hexagonal AsPtSr in P-6m2 by r2SCAN → mean atomic volume 23.7 A^3/atom
tetragonal CuLaSb2 in P4/nmm by PET-MAD-S 1.6 (machine-learned potential) → mean atomic volume 25.0 A^3/atom
tetragonal BaS4Sr3 in P4/mmm by r2SCAN → mean atomic volume 29.1 A^3/atom
orthorhombic AuCa2 in Cmce, -1% axial strain in the [100] direction by PET-OMat-S (machine-learned potential) → mean atomic volume 34.6 A^3/atom
tetragonal La2MgY in P4mm by MACE-MPA-0 (machine-learned potential) → mean atomic volume 32.6 A^3/atom
rhombohedral FeHf2Mn3 in R-3m, +2% axial strain in the [0001] direction by HSEsol (remark: doubtful) → mean atomic volume 16.9 A^3/atom
SnAs in P63/mmc by PET-OMAD-S (machine-learned potential) → mean atomic volume 28.5 A^3/atom
trigonal PtS6SnTi in P3m1 by r²SCAN+D3(BJ) → mean atomic volume 20.4 A^3/atom
trigonal CoO6PbRu in P312, at p = 8 GPa by r2SCAN → mean atomic volume 10.7 A^3/atom
tetragonal S2SeZn3 in I-4m2, -1.5% (100) biaxial strain by Stillinger-Weber (force field) → mean atomic volume 20.6 A^3/atom
monoclinic Nb5W in C2/m by r2SCAN → mean atomic volume 17.6 A^3/atom
NiC2N2SeS in Cm by rVV10 → mean atomic volume 16.8 A^3/atom
tetragonal CoFe2Ge in P4/mmm by PBEsol → mean atomic volume 11.3 A^3/atom
Fe2CoMn2Ni in P4mm by PBEsol (remark: doubtful) → mean atomic volume 10.3 A^3/atom
tetragonal MgNaSb in P4/nmm by PBEsol → mean atomic volume 27.0 A^3/atom [experiment: volume 27.57 Å³/atom (diffraction)]
tetragonal CuPd2Sc3 in P4/mmm by vdW-DF3-opt1 → mean atomic volume 17.1 A^3/atom
tetragonal Cd4Se5Sn in I-4, +2% (001) biaxial strain by r²SCAN+rVV10+SOC → mean atomic volume 30.2 A^3/atom
rhombohedral HfMgO6Y2 in R-3 by PET-OMAD-S (machine-learned potential) → mean atomic volume 12.4 A^3/atom
zinc-blende GaN by PBEsol → mean atomic volume 11.4 A^3/atom [experiment: GaN (P63mc): volume 11.52 Å³/atom (diffraction)]
CsAsF6 in R-3m by PBEsol (remark: doubtful) → mean atomic volume 18.2 A^3/atom
tetragonal Mo5Nb3 in P-4m2 by PET-OMAD-S (machine-learned potential) → mean atomic volume 16.0 A^3/atom
monoclinic NbTe4W in P2/m by r²SCAN+rVV10 → mean atomic volume 26.6 A^3/atom
orthorhombic LaLuO3 in Pmn21 by PBEsol → mean atomic volume 13.6 A^3/atom
tetragonal AlN2Sc in I41/amd, +1.5% (001) biaxial strain by PBEsol → mean atomic volume 10.1 A^3/atom